Simulation summary

| crystal | space group | system | expt. | theory | remark | result |
|---|---|---|---|---|---|---|
| lutetium copper silicide LuCuSi | P63/mmc, No. 194 | - | - | PBEsol | - | ΔE_f -0.67 eV atom⁻¹ |
| TaNi3Ga2 | P4/mmm | - | - | PBEsol | - | density of states within about 0.4 eV of the Fermi energy 0.681 states/eV per atom |
| La2Y2PTeSe2 | Pm | 1 + 1 superlattice | - | PBEsol | - | density of states within about 0.4 eV of the Fermi energy 0.425 states/eV per atom |
| intermetallic TiRu | P4/nmm, No. 129 | - | TiRu (Pm-3m): formation enthalpy = -154 kJ/mol (calorimetry) | PBEsol | - | ΔE_f -0.28 eV atom⁻¹ |
| As1 Lu1 N1 Sc1 | P21/m, No. 11 | SL with (m, n) = (2, 2) | - | PET-OMat-S (machine-learned potential) | - | bulk modulus 117 GPa |
| intermetallic Ta4CoNi | Cmme, No. 67 | SL with (m, n) = (1, 1) | - | PBEsol | - | ΔE_f -0.26 eV atom⁻¹ |
| cobalt palladium silicide CoPdSi2 | Pmn21, No. 31 | SL with (m, n) = (2, 2) | - | SOGGA | - | volume per atom 12.8 Å^3/atom |
| intermetallic AgNi | Cmmm, No. 65 | - | - | WC | - | ΔE_f 0.20 eV atom⁻¹ |
| magnesium zirconium oxide MgZrO3 | R3c, No. 161 | - | - | PBEsol | doubtful | electron effective mass m* 1.67 m_e |
| Cd1 Hg1 S1 Se1 | R3m, No. 160 | SL with (m, n) = (1, 1) | - | vdW-DF-cx | - | density of states within about 0.4 eV of the Fermi energy 0.410 states/eV per atom |
| indium gold bismuth antimonide In2Au4BiSb | Amm2, No. 38 | SL with (m, n) = (1, 1) | - | WC | - | density of states within about 0.4 eV of the Fermi energy 0.389 states/eV per atom |
| Ag2AlGaO4 | P-6m2 | 2 + 2 superlattice | - | PBEsol | - | ΔE_f -1.65 eV atom⁻¹ |
| Gd2Ni2SnGe | P-6m2 | 1 + 1 superlattice | - | PBEsol+DMFT | - | largest paramagnetic-state d-shell local moment at long times 0.083 μ_B; max. instantaneous d moment 1.028 μ_B; quasiparticle mass enhancement factor m*/m_b 1.250 |
| intermetallic ScCu2Ag3 | Imm2, No. 44 | - | - | r2SCAN | - | calculated E_g 0.00 eV |
| iron zinc silicide Fe2ZnSi | P4/mmm, No. 123 | - | - | PBEsol+SOC | - | magnetization M 0.34 μ_B/atom |
| Cs2 Ge1 I6 Sn1 | Fm-3m, No. 225 | SL with (m, n) = (1, 1) | Cs2 Ge1 I6 Sn1 (alloy, R3m): band gap = 1.5 eV (film, optical absorption) | HSE06@PBE | doubtful: the k-mesh, or the interpolation on it, may be too coarse | calculated E_g 0.58 eV |
| B1 Se1 | - | two-dimensional crystal, bilayer, 180° twist, Se above a hollow site | - | N12-SX | - | calculated smallest valence-to-conduction band gap at the same k-point 4.046 eV |
| Ti6AlSn | P-6m2 | 1 + 1 superlattice | - | SevenNet-0 (machine-learned potential) | - | ΔE_f -0.34 eV atom⁻¹ |
| intermetallic HfFeIrAl | F-43m, No. 216 | - | - | v2-sregTM | doubtful | electron effective mass m* 0.37 m_e |
| hafnium niobium silicide Hf3Nb3Si2 | R32, No. 155 | SL with (m, n) = (1, 1) | - | MACE-MPA-0 (machine-learned potential) | - | ΔE_f -0.36 eV atom⁻¹ |
| intermetallic FeCo3Ga2 | Cmmm, No. 65 | - | - | PBEsol | - | ρ 8.987 g/cc; avg. NN distance r_NN 2.437 Å; lattice parameter a 3.983 Å; lattice constant b 11.95 Å; unit-cell parameter c 2.889 Å; average distance from Fe to its 14 nearest neighbors 2.611 Å |
| intermetallic Sr2Mg4CuAu | C2/m, No. 12 | SL with (m, n) = (2, 2) | - | PET-MAD-S 1.6 (machine-learned potential) | - | bulk modulus 35 GPa |
| magnesium lead tin sulfide MgPb2SnS4 | C2/m, No. 12 | - | - | MACE-MPA-0 (machine-learned potential) | - | modulus of rigidity (Hill average) 23.82 GPa; VRH Young's modulus 61.29 GPa; maximum phonon frequency at Γ (simulation cell) 244.4 cm-1; VRH Poisson's ratio 0.286; longitudinal wave speed c_L in a polycrystal 3.688 km s⁻¹; polycrystalline shear wave velocity 2.018 km s⁻¹ |
| intermetallic Ta2CoAgCu4 | P21/m, No. 11 | SL with (m, n) = (2, 2) | - | r2SCAN | - | ΔE_f 0.14 eV atom⁻¹ |